Computed values

We ran hybrid DFT (HSE06) on ordered Ta0.5Nb0.5Mo (space group #123) (remark: doubtful: it includes the strain energy of another functional's geometry) and found that its E_f is -0.17 eV per atom.
When Zr2TiCu (space group #123) (+3% biaxial strain in (100), no Poisson relaxation) is calculated with SevenNet-0 (machine-learned potential), the wavenumber of the lowest-lying optical phonon at the Brillouin zone centre (negative if imaginary) is 62.72 cm-1.
We ran DFT (r2SCAN) on VZn3 (space group Fmmm) and found that its atomic volume is 14.1 Å³/atom. In experiments on VZn3 (Pm-3m), the volume is 14.24 Å³/atom (diffraction).
We ran MACE-MPA-0 (machine-learned potential) on ordered Hg0.5Zn0.5Se0.25Te0.75 (space group #115) and found that its atomic volume is 31.6 Å³/atom.
When ordered SrS0.25Se0.75 (space group #123) is calculated with r²SCAN+D3(BJ) (remark: doubtful), the electron effective mass is 0.39 m₀.
We ran DFT (PBEsol) on HgAs2S4 (space group #12) (remark: without LO-TO splitting) and found that its ω_max(Γ) is 370 cm-1.
When Ba5SrS2Se4 (space group #12) is calculated with DFT (r2SCAN), the wavenumber of the lowest-lying optical phonon at the Brillouin zone centre (negative if imaginary) is 61.25 cm-1.
When Sr4PBiO (space group #107) is calculated with MACE-MPA-0+D3(BJ) (machine-learned potential), the second-order elastic constant C44 is 21.03 GPa, the Poisson's ratio (Voigt–Reuss–Hill average) is 0.256, the longitudinal sound velocity vl (polycrystalline) is 3.933 km/s, the polycrystalline transverse sound velocity is 2.251 km/s and the Debye temperature (elastic) is 243.1 K.
We ran DFT (r2SCAN) on MnGaGe (space group P4/nmm) (+2.25% shear strain between [110] and [001]) and found that its net magnetic moment μ is 1.03 μB per atom. When unstrained MnGaGe (P4/nmm) is measured, the saturation moment per atom is 0.5533 μB (4.2 K, saturation magnetization).
We ran hybrid DFT (HSE06) on Ta2NbMo3 (space group #166) and found that its calculated VBM–CBM gap is 0.00 eV.
We ran DD-PBE0 on AlBN2 (space group #6) (+3.6% biaxial strain in (100), no Poisson relaxation) and found that its calculated VBM–CBM gap is 3.22 eV.
We ran HSEsol on TiCoAl2 (space group #123) and found that its calculated VBM–CBM gap is 0.00 eV.
When K2AuAs (space group #63) is calculated with DFT (PBEsol), the shear modulus (VRH average) is 11.02 GPa, the Young's modulus (Voigt–Reuss–Hill average) is 28.50 GPa, the Poisson's ratio (Voigt–Reuss–Hill average) is 0.293, the longitudinal sound velocity vl (polycrystalline) is 2.729 km/s and the polycrystalline transverse sound velocity is 1.476 km/s.
We ran hybrid DFT (HSE06) on WFe3Si2 (space group #123) (+0.75% axial strain in the [100] direction) and found that its atomic volume is 10.9 Å³/atom.
We ran PET-OMAD-S (machine-learned potential) on ScNiC2 (space group #38) and found that its shear modulus (VRH average) is 89.02 GPa, its Young's modulus (Voigt–Reuss–Hill average) is 227.7 GPa, its Poisson's ratio (Voigt–Reuss–Hill average) is 0.279, its longitudinal sound velocity vl (polycrystalline) is 7.543 km/s, its polycrystalline transverse sound velocity is 4.179 km/s and its Debye temperature (elastic) is 635.0 K.
We ran PET-MAD-S 1.6 (machine-learned potential) on CdPb3S3Se (space group #160) and found that its atomic volume is 25.6 Å³/atom.